Benchmark for C6H10O3 (P32)

Lattice constant c
- calculated, r2SCAN+D3(BJ): 5.897 Å
- expt.: 5.995 Å (180 K, diffraction)

Volume
- calculated, r2SCAN+rVV10: 8.24 Å³/atom
- calculated, HSE06+D3(BJ): 8.566 Å³/atom
- calculated, SCAN+rVV10: 8.033 Å³/atom
- calculated, PET-OMat-S+D3(BJ) (machine-learned potential): 8.425 Å³/atom
- calculated, r2SCAN+D4: 8.42 Å³/atom
- calculated, optB88-vdW: 8.22 Å³/atom
- expt.: 8.81 Å³/atom (180 K, diffraction)